r2SCAN+U run on Fe2OF3 (space group Amm2) finished: calculated energy band gap = 0.8 eV
DD-r2SCANH with spin-orbit coupling run on Hg6(PF6)Te4F3 (space group R3) finished: calculated energy band gap = 4.7 eV
DFT-HSE06 run on RbNdO2 (space group R-3m) (remark: 4f levels left out) finished: calculated energy band gap = 4.8 eV
DFT-HSE06 run on ZnCN2 (space group P42/mmc) finished: calculated energy band gap = 3.5 eV; vs measured: ZnCN2 (I-42d): band gap 4.32 eV (indirect gap)
r2SCAN+rVV10 run on Sr2FeH5F (space group I4mm) finished: calculated energy band gap = 2.0 eV
GW (G0W0 from r2SCAN) run on 1T-Sc2CCl2 finished: calculated energy band gap = 1.9 eV
DFT-HSE06 run on KLaSiS4 (space group P21) finished: calculated energy band gap = 3.7 eV
rev-vdW-DF2 run on LaBiSe (space group P4/nmm) finished: calculated energy band gap = 0.0 eV
DD-RSH-CAM with spin-orbit coupling run on K2Hg5Se6 (space group P1) finished: calculated energy band gap = 1.7 eV
DD-RSH-CAM with spin-orbit coupling run on K2BeGeSe4 (space group I-42m) finished: calculated energy band gap = 3.3 eV
DFT-HSE06 run on BaAlGeH (space group P3m1) finished: calculated energy band gap = 1.2 eV
r2SCAN+rVV10 run on CaPtN (space group Pmmm) finished: calculated energy band gap = 0.0 eV
HSE06 with spin-orbit coupling run on ZnAl2SiP4 (space group Pmc21) finished: calculated energy band gap = 2.3 eV
DFT-r2SCAN run on LiTb3GeTe3 (space group Pm-3m) (remark: 4f levels left out) finished: calculated energy band gap = 0.0 eV
DFT (LDA) run on Pd3In (space group Pmmn) finished: calculated energy band gap = 0.0 eV
DFT-PBEsol run on Ta3AsSe3 (space group P63/m) finished: calculated energy band gap = 0.0 eV